formula	symmetry	case	experimental value	theory	remark	result
GdSn2TaV8O28	#2	-	-	r2SCANh	the magnetic order is undecided	net magnetic moment 0.17 μB per atom
Ba7Bi8GeCl40	#3	-	-	HSEsol	-	net magnetic moment 0.00 μB per atom
Sr4MgV3O13	P21/m	-	-	r2SCAN+U	-	calculated band gap 1.85 eV
KSr2ThCu3Zn	#156	-	-	r2SCAN+rVV10	-	net magnetic moment 0.00 μB per atom
SnIr2Te2Se	P21	(001) surface	-	r2SCAN meta-GGA	on (001), next to Ir	barrier to splitting gaseous CH4 in r2SCAN 0.31 eV; barrier to splitting adsorbed CH4 in r2SCAN 0.40 eV; transition-state energy for splitting CH4 in r2SCAN 0.31 eV
K2Sn2O3	#62	-	K2Sn2O3 (R-3m): volume = 21.28 Å³/atom (diffraction)	r2SCAN meta-GGA	-	volume 24.0 Å³ per atom
MnP-type IrSi	Pnma	(011) surface	-	the study of adsorption in HSE06+D4 (starting from r2SCAN's structures)	-	adsorption energy of CO by HSE06+D4 -1.64 eV; adsorption energy of H less that of CO by HSE06+D4 0.97 eV
TiNi6Si	#225	-	-	r2SCAN meta-GGA	-	calculated band gap 0.00 eV